First-principles data

Within mBJ, chalcopyrite AgAlSe2 (I-42d) is found to have a theoretical largest eigenvalue gap in the neighborhood of the Fermi level of 2.338 eV and a theoretical gap between the highest occupied and lowest unoccupied levels of 2.338 eV. Measurements on it find a band gap of 2.7 eV (powder, diffuse reflectance).